First-principles data

Calculations on AgI3Pb (space group P2_1/m) with r²SCAN+rVV10 yield a magnetic moment of 0.0 μ_B/atom.
With r2SCAN, we obtain for Ca2Pt2Zn (space group C2/c) a magnetic moment of 0.0 μ_B/atom.
Calculations on FO3V2 (space group Pc) with PBE+U yield a magnetic moment of 0.5 μ_B/atom.
Calculations on Ba2I6Sn (space group P-3m1) with r²SCAN+rVV10 yield a magnetic moment of 0.0 μ_B/atom.
With r²SCAN+rVV10, we obtain for MoO6Sr2Ta (space group I4/m) a magnetic moment of 0.0 μ_B/atom.
In the lab, CoLiO4P (olivine, orthorhombic, Pnma) shows a saturation moment per atom of 0.5143 μB (along b, pulsed-field magnetization). Calculations on high-pressure CoLiO4P with r²SCANh yield a magnetic moment of 0.0 μ_B/atom.
Calculations on In2LaPd (space group Cmcm) with r2SCAN yield a magnetic moment of 0.0 μ_B/atom.
Calculations on Fe3MnO12Y4 (space group P2_1/c) with HSE06 yield a magnetic moment of 0.0 μ_B/atom.
Calculations on Cd4LaSr3 (space group Im-3m) with r2SCAN yield a magnetic moment of 0.0 μ_B/atom.
Calculations on CdLiN6Re3 (space group R3) with r2SCAN yield a magnetic moment of 0.0 μ_B/atom.
Calculations on Li4CrO5 (space group F-43m) with r²SCAN+U yield a magnetic moment of 0.0 μ_B/atom.
With r2SCAN, we obtain for Ba5O11W2 (space group P1) a magnetic moment of 0.0 μ_B/atom.
Calculations on MgCr3VS8 (space group R3m) with r2SCAN yield a magnetic moment of 0.7 μ_B/atom.
Calculations on Cs2IO6 (space group Cmmm) with r2SCAN yield a magnetic moment of 0.2 μ_B/atom.
With r²SCAN+rVV10, we obtain for Br6Cs2Sb (space group Fm-3m) a magnetic moment of 0.0 μ_B/atom.
With r2SCAN, we obtain for Li2ScNbSn2 (space group P-3m1) a magnetic moment of 0.0 μ_B/atom.
With r²SCAN+rVV10, we obtain for Ni3O6Rb (space group P6_3/mcm) a magnetic moment of 0.0 μ_B/atom.
Calculations on NiSiW (space group Cmcm) with r2SCAN yield a magnetic moment of 0.0 μ_B/atom.
With r²SCAN+rVV10, we obtain for CuNb3Se6 (space group P6_322) (remark: the magnetic order is undecided) a magnetic moment of 0.0 μ_B/atom.
With r2SCAN, we obtain for LiSi2N3 (space group Cmc21) a magnetic moment of 0.0 μ_B/atom.
Calculations on CoCsO2 (space group F-43m) with r²SCAN+U yield a magnetic moment of 0.2 μ_B/atom.
In experiments on Rh2MnSn (Fm-3m), the saturation moment per atom is 0.775 μB (L21, spontaneous magnetisation at 4.2 or 5 K). Calculations on Heusler Rh2MnSn (space group Fm-3m) with r²SCAN+rVV10 yield a magnetic moment of 1.3 μ_B/atom.
Calculations on ordered K0.5Li0.5MnO2 (space group Immm) with r²SCAN+U+rVV10 yield a magnetic moment of 0.0 μ_B/atom.
Calculations on Ac3Cu3Sb4 (space group I-43d) with r2SCAN yield a magnetic moment of 0.0 μ_B/atom.